DFT results

* InAl$_{2}$P$_{2}$Sb (space group Cm): mBEEF calculated band gap 1.61 eV
* alpha-Na$_{2}$CO$_{3}$, -1% equibiaxial strain in (0001): evGW@r2SCAN calculated band gap 7.21 eV
* BaCrO4 (space group I41/a), at 10 GPa: DFT-r2SCAN calculated band gap 2.69 eV [expt.: BaCrO4 (Pnma) at ambient pressure: band gap = 2.63 eV]
* Mg$_{2}$Ge$_{5}$ZnO$_{8}$ (space group P4mm), in the Mg$_{2}$Sn$_{5}$ZnO$_{8}$ lattice: DFT-HSE06 calculated band gap 1.14 eV
* W3MoO12 (space group Pmm2), +1% biaxial strain in the (010) plane, other dimensions held: HSE06@PBE calculated band gap 1.98 eV
* BaSrAgP (space group F-43m): DFT (LDA) (remark: doubtful: the gap is so narrow that the bands may be crossed or inverted) calculated band gap 0.13 eV
* tetragonal perovskite BaTiO$_{3}$, -2.4% [110] uniaxial strain: GW (G₀W₀@PBE) calculated band gap 3.40 eV [expt.: unstrained BaTiO3 (P4mm): band gap = 3.2 eV]
* LaYNi$_{4}$Si$_{4}$ (space group Cmmm): DFT-PBEsol calculated band gap 0.00 eV
* Zr$_{2}$InN MAX phase, -0.5% [0001] uniaxial strain: DFT-HSE06 calculated band gap 0.00 eV
* K$_{2}$TaSBr$_{5}$ (space group I4mm): evGW@r2SCAN calculated band gap 4.63 eV
* C$_{8}$H$_{8}$O$_{2}$Te$_{2}$ (space group P$\bar{1}$): HSE06+D3 calculated band gap 1.18 eV
* alpha-SrSi$_{2}$: WC calculated band gap 0.00 eV [expt.: band gap = 0.04 eV (SrSi2 type, thermal gap from carrier density at 180-300 K, Hall carrier density)]
* OsAsSe (space group P21/c): SCAN0 calculated band gap 2.52 eV
* Ta$_{3}$Mn$_{8}$Mg (space group P3m1), in the Ta$_{3}$Mn$_{8}$Zn lattice: HSEsol calculated band gap 0.00 eV
* PtNi$_{3}$S$_{6}$ (space group R$\bar{3}$), ordered R$\bar{3}$ structure with 50% unlike-atom pairs: r2SCAN+rVV10 calculated band gap 0.00 eV
* UNi$_{2}$In (space group Fm$\bar{3}$m): r2SCAN+rVV10 calculated band gap 0.00 eV [expt.: band gap = 0 eV (MnCu2Al type, a metal, no gap)]
* ZrTi$_{2}$Pd$_{5}$ (space group P4mm): DFT-HSE06 calculated band gap 0.00 eV
* Ir$_{2}$Si (space group Fm$\bar{3}$m): HSEsol calculated band gap 0.00 eV
* Ba$_{3}$In$_{2}$O$_{6}$ (space group I4/mmm), -0.8% equibiaxial strain in (001): DFT (LDA) calculated band gap 0.93 eV [expt.: unstrained Ba3In2O6 (tetragonal, I4/mmm): band gap = 2.8 eV (powder)]
* RuPd$_{3}$Ni$_{2}$Si$_{3}$ (space group Amm2): DFT-HSE06 calculated band gap 0.00 eV
* Cs$_{2}$NiIClBr$_{2}$ (space group Pm), in the Cs$_{2}$PtIClBr$_{2}$ lattice: RS-DDH calculated band gap 4.28 eV
* MgHg2Zn3S6 (space group Cm): HSE06@PBE calculated band gap 1.96 eV
* LiCu$_{2}$AgZrSe$_{4}$ (space group P$\bar{4}$2m), sheared by +4.5% between the [001] and [100] axes: DFT-r2SCAN calculated band gap 1.74 eV
* SrLa$_{2}$Ni$_{3}$Ag$_{3}$ (space group P$\bar{6}$2m): WC calculated band gap 0.00 eV
* ZrPtO$_{4}$ (space group I4$_{1}$md): DFT-HSE06 calculated band gap 2.77 eV
* anosovite-type Ta$_{3}$N$_{5}$: DFT-r2SCAN calculated band gap 1.58 eV
* Mg5Zr3 (space group I4/mmm), -4.5% biaxial strain in the (001) plane: DFT (LDA) calculated band gap 0.00 eV
* C3H12AlN (space group R3m): DFT-r2SCAN calculated band gap 5.89 eV
* Hg$_{8}$SSe$_{7}$ (space group P3m1), in the Cd$_{8}$SSe$_{7}$ lattice: DFT-r2SCAN calculated band gap 0.00 eV
* BaAg2MnS4 (space group I222), +0.75% shear strain between [001] and [100]: DFT-r2SCAN calculated band gap 0.00 eV
* Sc2Cu6Ge (space group C2/m), +1.5% uniaxial strain along [100]: DFT-PBEsol calculated band gap 0.00 eV
* Hf$_{3}$Pd$_{5}$ (space group P4/mmm): DFT-HSE06 calculated band gap 0.00 eV